With GGA-PBEsol, we obtain for Co-site In (In$_\text{Co}$) (6-fold site) in tricobalt tetraoxide (I4$_{1}$/amd, tetragonal) (site fraction 1/12) (remark: doubtful: a reported test of magnetic order or of stability may not show what is said of it) a cell spin magnetic moment of 11.99 μ_B.
With GGA-PBE, we obtain for the (001) surface plane of diamond cubic elemental tin (14.9 Å layer with hydrogen surface passivation) a z$_{max}$ − z$_{min}$ of the non-H nuclei in the slab of 13.14 Å and a minimum interatomic distance excluding H atoms of 2.848 Å.
Calculations on the (11$\bar{2}$0) surface plane of Al$_{2}$AsBi (P3m1, trigonal) (8.6 Å thick) with B3LYP yield an E$_{vac}$ − E$_{CBM}$ of 3.2 eV.
Calculations on a neutral La interstitial in rock-salt LaSe (Fm-3m) (32-atom cell) with r²SCAN yield a maximum host-atom displacement Δr$_{max}$ of 0.361 Å.
Calculations on Zr$_{2}$TiSi$_{3}$O$_{12}$ (P2, monoclinic) with GGA-PBEsol yield a D$_{calc}$ of 2.937 g/cm³, a mean nearest-neighbour distance of 1.690 Å, a cell parameter a of 5.561 Å, a cell length b of 5.742 Å, a unit-cell parameter c of 9.088 Å and a conventional-cell β of 99.35 °.
With EAM (force field), we obtain for the (0001) surface plane of WMo$_{2}$ (P$\bar{3}$m1, trigonal) (5.4 Å thick) a surface energy γ of 2.9 J/m².
With GGA-PBEsol, we obtain for the (100) surface plane of W$_{2}$MoGe$_{2}$Si$_{4}$ (Fmm2, orthorhombic) (6.9 Å thick) a surface energy γ of 2.3 J/m².
Calculations on ordered Mg0.75Cd0.25S0.25Se0.25Te0.5 (Pmm2, No. 25) with GGA-PBEsol (remark: doubtful) yield an average volume per atom of 29 A^3/atom.
Calculations on the (11-20) surface of InBP2 (R3m) (3.6 Å film) with LDA yield a mean nearest-neighbour distance of 2.020 Å, a slab thickness between the outermost nuclei of 2.663 Å and a shortest interatomic distance of 1.849 Å.
With LDA, we obtain for Si-site B (B$_\text{Si}$) (site 4 of 5) in Ge$_{7}$Si$_{5}$ (P3m1, trigonal) (site fraction 1/15) (remark: doubtful: it includes the strain energy of another functional's geometry) a substitution energy of 0.8 eV.
With GGA-PBEsol, we obtain for the (001) surface of Hf2TiN3 (I4/mmm) (6.7 Å film) a density of states within about 0.2 eV of the Fermi energy of 0.382 states/eV per atom.
With LDA, we obtain for InAlP$_{2}$ (P3m1, trigonal) a computed largest energy gap near the Fermi level of 1.400 eV and a computed energy gap between occupied and unoccupied states of 1.400 eV. As measured, In0.5Al0.5P (zincblende random alloy, F-43m) has a smallest direct gap of 2.6 eV (film, low-temperature optical absorption).